Simulation summary

Hf3NbN4 (C2/c) by PET-MAD-S 1.6 (machine-learned potential) → bulk elastic modulus 231 GPa
Bi<sub>2</sub>Te<sub>3</sub>, atomically thin sheet, isotropic in-plane strain of +2% by PW91 → electron affinity 4.7 eV
trigonal SnTiS<sub>4</sub> (P-3m1, no. 164), ε<sub>biax</sub> = +1.6% in the (0001) plane by PET-MAD-S 1.6+D3(BJ) (machine-learned potential) → lowest Γ-point phonon frequency excluding acoustic modes (imaginary reported as negative) 33.01 cm^-1
tetragonal TaSbO<sub>5</sub> (I4mm, no. 107), at a pressure of 7.5 GPa by PBEsol (remark: doubtful) → directional harmonic mean hole mass ⟨1/m<sub>h</sub>*⟩⁻¹ 1.432 m_e
beta-Sn3N4 (P63/m), +2% biaxial strain in the (11-20) plane by PBE → c lattice constant 3.541 Å, calculated density 5.619 g/cm3, nearest-neighbor distance averaged over all atoms 2.062 Å, min. Sn–1NN distance 2.051 Å, maximum first-shell Sn–neighbour separation r<sub>max</sub> 2.088 Å, (11-20) out-of-plane strain -2.523 % [observed: unstrained Sn3N4 (γ, spinel, Fd-3m): density 7.42 g/cm³]
InCrO3 (R3c), +2% biaxial strain in the (10-10) plane by PBEsol → largest local magnetic moment (spin contribution) 2.715 μ_B [observed: unstrained InCrO3 (Pnma): ordered moment 2.5 μB (for Cr, 1.5 K, neutron powder diffraction)]
tetragonal SnSi<sub>2</sub>C<sub>3</sub> (I-4m2, no. 119), ε<sub>biax</sub> = +2.4% in the (001) plane by LDA → cell volume per atom 12 Å3/atom
orthorhombic MnAgO<sub>2</sub> (Cmcm, no. 63) by PBEsol → largest local magnetic moment (spin contribution) 3.586 μ_B
In4Se3S (P3m1) by r2SCAN+rVV10 → average electron effective mass 0.13 m_e
BaZrPb6 (P4/mmm) by PBEsol → DOS within ~0.2 eV of E<sub>F</sub> 0.698 states/eV per atom
LaYAl2O6 (R32), -2.4% biaxial strain in the (0001) plane by PBEsol → ΔE vs. the undeformed cell 18.97 meV atom⁻¹, half-trace of the in-plane stress tensor (compression negative) -12.20 GPa
tetragonal HfAl<sub>2</sub>MgO<sub>6</sub> (P4/mmm, no. 123), at a pressure of 6 GPa by HSE06@PBE → calculated bandgap 3.8 eV